When Sr9Sn3N2 (P-3m1) is calculated with r2SCAN, the d ln M/d ln V is 0.02 and the inverse volume compressibility is 34.5 GPa.
We ran r2SCAN on orthorhombic SrCrN$_3$ (Cmcm, No. 63) and found that its d ln M/d ln V is 1.45 and its inverse volume compressibility is 96.3 GPa.
We ran r2SCAN on monoclinic Sc$_2$Mn$_3$Si$_4$ (P2$_1$/c, No. 14) and found that its d ln M/d ln V is 1.79 and its inverse volume compressibility is 86.4 GPa.
We ran r2SCAN on Mn4SbAs3 (P-6m2) and found that its d ln M/d ln V is 0.81 and its inverse volume compressibility is 57.3 GPa.
When tetragonal iron hemiboride (I4/mcm, No. 140) is calculated with r2SCAN, the d ln M/d ln V is 0.83 and the inverse volume compressibility is 230 GPa. As measured, it has a bulk modulus of 164 GPa.
We ran r2SCAN on cubic CrIrAl$_2$ (Fm$\bar{3}$m, No. 225) and found that its d ln M/d ln V is 0.66 and its inverse volume compressibility is 183 GPa.
When monoclinic Tb$_5$Br$_8$ (C2/m, No. 12) is calculated with r²SCAN+rVV10 (remark: 4f moments left out), the d ln M/d ln V is -1.67 and the inverse volume compressibility is 25.2 GPa.
We ran r2SCAN on rhombohedral ordered Sr$_{0.25}$Ca$_{0.75}$Rh$_2$ (R3m, No. 160) and found that its d ln M/d ln V is 4.12 and its inverse volume compressibility is 130 GPa.
When orthorhombic Sc$_3$Zr$_3$In$_2$ (Pmmm, No. 47) is calculated with r2SCAN, the d ln M/d ln V is 2.02 and the inverse volume compressibility is 78.2 GPa.
When tetragonal Fe$_2$NiZn (P4mm, No. 99) is calculated with r2SCAN, the d ln M/d ln V is 0.55 and the inverse volume compressibility is 160 GPa.
We ran r2SCAN on tetragonal CoNiRh$_2$ (I$\bar{4}$m2, No. 119) and found that its d ln M/d ln V is 0.54 and its inverse volume compressibility is 226 GPa.
When hexagonal calcium iridate (P6$_3$22, No. 182) is calculated with r2SCAN, the d ln M/d ln V is 0.45 and the inverse volume compressibility is 110 GPa. In experiments on CaIrO3 (Cmcm), the bulk modulus is 181 GPa (single crystal, single-crystal compression to 8 GPa).